Calculated properties

- Cr₂PbGeI₂, ultrathin sheet, +0.5% in-plane biaxial strain: PBE average nearest-neighbor distance 2.793 Å, out-of-plane distance between the outermost atoms 7.848 Å, shortest I nearest-neighbour distance 2.816 Å, longest I bond length in the first coordination shell 2.873 Å
- Y2Zr2O5Se2 (I4/mmm), at 4 GPa: optB88-vdW atomic volume 17.1 A^3/atom
- ordered PbZnS₀.₅Se₁.₅ (#6): PBE+SOC direction-averaged hole mass m_h (harmonic mean) 0.295 m₀
- LaRh₃ (#166), +2% uniaxial deformation along [112̄0]: PBEsol c 26.21 Å, density 10.50 g cm⁻³, average nearest-neighbor distance 2.718 Å, shortest Rh nearest-neighbour distance 2.598 Å, longest Rh bond length in the first coordination shell 2.723 Å, avg. transverse strain ε_T -0.734 % [experiment: unstrained LaRh3 (R-3m): a = 5.326, c = 26.46 Å (diffraction)]
- ordered Hf₀.₅Ti₀.₅O₂ (#115): GW (G0W0@PBE) calculated band gap E_g 3.95 eV [experiment: Hf0.5Ti0.5O2 (orthorhombic, Pbcn): optical gap 3.42 eV (film, as deposited, indirect allowed transition, XPS Hf:Ti 0.48:0.52, optical absorption)]
- Sr3MgPtO6 (R-3c), -2.4% uniaxial strain along [1-100]: PBE atomic volume 13.8 A^3/atom [experiment: unstrained Sr3MgPtO6 (R-3c): volume 13.56 Å³/atom (293 K, diffraction)]
- ordered Mg₀.₅Zn₀.₅O (#164): r2SCAN electron band mass 0.34 m₀
- beta-cuprous chloride, biaxial ε_∥ = -1%, (0001) plane: GFN1-xTB (tight binding) atomic volume 20.7 A^3/atom [experiment: unstrained CuCl (P63mc): volume 21.25 Å³/atom (diffraction)]
- TlBiOSe (#123): PBE E_f -0.16 eV atom⁻¹
- B1 zirconium mononitride: PET-MAD-S 1.6 (machine-learned potential) G_H 132.2 GPa, E_Hill 327.6 GPa, elastic stiffness constant C11 477.9 GPa, elastic stiffness constant C12 75.13 GPa, elastic stiffness constant C44 99.06 GPa [experiment: shear modulus 159 GPa (NaCl type), Young's modulus 510 GPa (fcc), C11 471 GPa (295 K, neutron scattering), C12 88 GPa (rock salt), C44 138 GPa (295 K, neutron scattering)]
- InScSe₃ (#194): MACE-MPA-0 (machine-learned potential) E_f -0.97 eV atom⁻¹
- ordered Sn₀.₅Si₀.₂₅Ge₀.₂₅O₂ (#44): MACE-MPA-0 (machine-learned potential) atomic volume 10.7 A^3/atom
- ordered Ga₀.₅Al₀.₅P₀.₅Sb₀.₅ (#25): r2SCAN atomic volume 24.5 A^3/atom
- aluminium niobate (#115), under an applied pressure of 8 GPa: PBE (remark: doubtful) direction-averaged hole mass m_h (harmonic mean) 1.066 m₀
- La₂PbTiO₆ (#148): SevenNet-0 (machine-learned potential) E_f -2.85 eV atom⁻¹
- ordered Pb₃Hg₀.₅Zn₀.₅S₄ (#10), same cell size and shape as Pb₆HgZnSe₈: HSE06@PBE calculated band gap E_g 1.48 eV
- IrCoAgAl (F-43m): PBE E_f 0.01 eV atom⁻¹
- InNbS₃, ultrathin sheet, +1.5% in-plane biaxial strain: r2SCAN (remark: doubtful) electronic density of states near the Fermi level (within about 0.2 eV) 0.359 states/eV per atom
- SnCd₂Se₂Te (#164): SevenNet-l3i5 (machine-learned potential) (remark: without LO-TO splitting) ω_max(Γ) 146 cm⁻¹
- VCr₂AlO₆ (#146), biaxial ε_∥ = -1%, (0001) plane: PBE (remark: not the ground state) net magnetic moment μ 0.80 Bohr magnetons per atom
- AuCu₄Al₅ (#12): PET-OMat-S (machine-learned potential) bulk elastic modulus 110 GPa
- CdPbSSe (R3m), +1.5% biaxial strain in the (11-20) plane: PBEsol atomic volume 24.2 A^3/atom
- Ru₂CoNi (#225), under an applied pressure of 6 GPa: PBEsol a 5.735 Å, density 11.26 g cm⁻³, average nearest-neighbor distance 2.483 Å, average of the 8 shortest interatomic distances from the Ru site 2.483 Å
- Ag₃Cu₃Al₂ (#25): LDA atomic volume 13.8 A^3/atom
- TiTaO₄ (#65): PBEsol atomic volume 11.1 A^3/atom
- SrMn₂As₂ (#164): PBEsol (remark: not the ground state) electronic density of states near the Fermi level (within about 0.2 eV) 0.737 states/eV per atom, spin polarization near the Fermi level 0.96 %, largest on-site spin moment 2.289 Bohr magnetons [experiment: SrMn2As2 (trigonal CaAl2Si2-type, P-3m1): ordered moment 3.6 μB (for Mn, neutron diffraction)]
- AuH₄CoO₄ (#2): optB86b-vdW net magnetic moment μ 0.18 Bohr magnetons per atom
- Cu2CdSiTe4 (I-42m): PBE (remark: doubtful: the gap is so narrow that the bands may be inverted) electron band mass 0.04 m₀
- Sr₂ZrNbO₆ (#12): SevenNet-0 (machine-learned potential) bulk elastic modulus 150 GPa
- hafnium mononitride (#194), NiAs-type starting geometry: PBEsol atomic volume 11.8 A^3/atom [experiment: HfN (Fm-3m): volume 11.53 Å³/atom (diffraction)]
- GaAlO₃ (#8), +2% uniaxial deformation along [001]: PET-MAD-S 1.6 (machine-learned potential) ΔE vs. the undeformed cell 3.355 meV/atom, uniaxial stress (tension positive) 5.477 GPa
- GaAl2N2As (I-4m2): LDA E_f -0.69 eV atom⁻¹